crystal	symmetry	system	functional	remark	result	experiment
Na3AsS4(0 0 1) surface	P-421c	10.8 Å slab	PBE	-	surface formation energy 0.2 J m-2	-
TiSiCO6	P2	-	PBEsol	-	ρ_calc 2.540 g cm⁻³; average nearest-neighbor distance ⟨dNN⟩ 1.506 Å; length of lattice vector a 4.759 Å; b-axis lattice constant 5.536 Å; unit-cell edge length c 5.088 Å; interaxial angle β in the conventional cell 116.2 degrees	-
W2S3Te	Pmn21	2D sheet, 1 ML	PBE+D3(BJ)	doubtful	E_vac − E_VBM 5.8 eV	-
skippenite (Bi2Se2Te)	R-3m	2D sheet, thickness of 2 layers	PBE+D3(BJ)	-	electron affinity (EA) 4.8 eV	-
Sb2S3	C2/m	-	PBE+D3(BJ)	-	cell volume per atom 24 Å3/atom	Sb2S3 (Pnma): volume 24.38 Å³/atom (293 K, diffraction)
orthorhombic PtSi(1 0 0) surface	Pnma	8.4 Å slab	PBE	-	electron work function 5.0 eV	PtSi (Pnma): work function 5.4 eV (300 K)
InScZnO4	R3m	neutral zinc vacancy, 28-atom supercell, referenced to the pure elements	r2SCAN	-	E_form 6.1 eV	-
AgPt3Au2	C2	-	PBEsol	-	E_f 0.0 eV/atom	-